Simulation summary

Formula	Symmetry	Case	Functional	Calculated energy band gap [eV]	measured
hexagonal WSi2	-	-3% biaxial strain in the (0001) plane	DFT-PBEsol	0.23	WSi2 (hexagonal, P6222): band gap 0.4 eV (film, thermal gap from intrinsic region above 800 K, metastable phase, sheet resistivity vs temperature)
Pb2ScSbO6	Amm2	-	HSEsol	2.28	-
PbZnTe2	R-3m	-	DFT-PBEsol	0.00	-
hexagonal AlGaIn2O6	P-6m2, hexagonal	-1% biaxial strain in the (0001) plane	DFT-PBE	1.72	-
Co3Pd3Sb2	P4mm	on the lattice of Co3Ni3Sb2	DFT (LDA)	0.00	-
cubic Al3YN4	Pm-3m, cubic	-	HSEsol	2.75	-
rhombohedral SnSb2O4	R-3m, rhombohedral	-	PBE+D3(BJ)	0.00	-
orthorhombic TiZrO4	Pnc2, orthorhombic	-	DFT-HSE06	4.81	TiZrO4 (alloy, Pbcn): band gap 3.65 eV (diffuse reflectance at room temperature)
rhombohedral AlInO3	R3c, rhombohedral	-1% biaxial strain in the (0001) plane	HSE06@PBE	4.14	-
monoclinic ZnCd2CaO4	Pm, monoclinic	Pm order with 46% unlike pairs	HSE06@PBE	2.00	-
orthorhombic VLaLiAs2	Pmmm, orthorhombic	no spin	DFT-PBEsol	0.00	-
hexagonal Sn2Cu3Ni3	P-6m2, hexagonal	-	DFT-PBEsol	0.00	-